Simulation summary

With r2SCAN, we obtain for Al2 Cr2 Nb1 V1 (No. 164) a mean atomic volume of 15.0 Å3/atom.

Calculations on KF (F-43m) with r2SCAN yield a mean atomic volume of 25.3 Å3/atom. When KF (Fm-3m) is measured, the volume is 19.11 Å³/atom (diffraction).

Calculations on Co2 Cu1 O4 (No. 141) with r2SCAN yield a calculated density of 6.35 g/cc, a formation energy with respect to competing phases of -8 meV/atom and a cohesive energy (E_coh) of 4.72 eV/atom.

Calculations on Al1 Ba1 O6 Ru1 Sr1 (No. 216) with HSE06 yield a modulus of elasticity (HSE06) of 274 GPa, a shear modulus calculated with the HSE06 hybrid functional of 110 GPa and a bulk modulus of 181 GPa.

Calculations on ScCo2BeB2 (P6/mmm) with r2SCAN yield a formation enthalpy of -0.35 eV/atom.

With r2SCAN, we obtain for Cd4 Na3 S8 V1 (No. 81) a formation enthalpy of -0.94 eV/atom.

Calculations on BaIrO5 (P-1) with r2SCAN yield a net magnetic moment per magnetic atom with unconstrained spin directions of 0.00 Bohr magnetons.

With r2SCAN, we obtain for Sr2InAlO5 (P21/c) a calculated density of 5.17 g/cc, a formation energy with respect to competing phases of 18 meV/atom and a cohesive energy (E_coh) of 5.46 eV/atom.

With r2SCAN+rVV10, we obtain for Mn1 S2 Sn1 (No. 31) a calculated density of 4.25 g/cc, a formation energy with respect to competing phases of 22 meV/atom and a cohesive energy (E_coh) of 4.06 eV/atom.

With r2SCAN+rVV10, we obtain for Cr1 Hf1 O5 (No. 62) a formation enthalpy of -2.59 eV/atom.

With r2SCAN, we obtain for Hf1 O4 Pd1 (No. 10) a calculated density of 8.38 g/cc and a cohesive energy (E_coh) of 5.72 eV/atom.

With r2SCAN+DMFT at 600 K with a fixed double counting, paramagnetic, we obtain for As1 Fe1 Ni1 (No. 129) (double counting: fixed, bands: r2scan, kelvin: 600) an E_g (DMFT, paramagnetic) of 0.0 eV, a largest long-lived local moment along one axis in paramagnetic DMFT of 1.70 Bohr magnetons and a maximum instantaneous local moment along a single axis (DMFT) of 2.29 Bohr magnetons.